DFT results

* CaZn₂Al₂ in I4/mmm: DFT-PBEsol N(E) within ~0.2 eV of EF 0.350 states/eV per atom
* Nb₂Sn₃S₇Se₃ in Cm: rVV10 ΔHf -0.64 eV atom⁻¹
* Y₂Cu₂O₅(1 0 0) surface in C2/m, 11.5 Å thick: MACE-MPA-0 (machine-learned potential) specific surface energy 0.64 J/m^2
* Hf₃Ti₄N₇ in R3m: DFT-HSE06 ΔHf -1.77 eV atom⁻¹
* V₅Si(1 0 0) surface in Cmmm, 6.1 Å thick: DFT-PBEsol specific surface energy 2.74 J/m^2
* magnesium acetylide(1 0 0) surface in P4₂/mnm, 7.8 Å thick: DFT-PBEsol electron affinity (EA) 4.01 eV
* Pd₆InSb in P6̄m2: DFT-r2SCAN N(E) within ~0.4 eV of EF 0.420 states/eV per atom
* ScNiGa₂(0 0 1) surface in Cmcm, 9.6 Å thick: DFT-PBEsol N(E) within ~0.2 eV of EF 0.598 states/eV per atom
* ScIrBi in F-43m, neutral Ar interstitial, 24-atom cell: DFT-PBEsol N(E) within ~0.4 eV of EF 0.735 states/eV per atom
* RhCo₃(1 1 0) surface in P4/mmm, 7.2 Å thick: DFT-PBEsol theoretical energy gap 0.00 eV
* delafossite CuGaO2 in R-3m: ωB97X theoretical width of the largest electronic gap close to EF 7.895 eV, theoretical energy gap between occupied and unoccupied states 7.895 eV; vs experiment: band gap = 2.55 eV (powder, optical absorption)
* strontium thiogallate in I422: DFT-HSE06 unit cell dimension a 7.457 Å, cell length c 5.975 Å, ρ_calc 3.551 g cm⁻³, average nearest-neighbor distance 2.412 Å, average distance between Ga and its 4 nearest neighbours 2.287 Å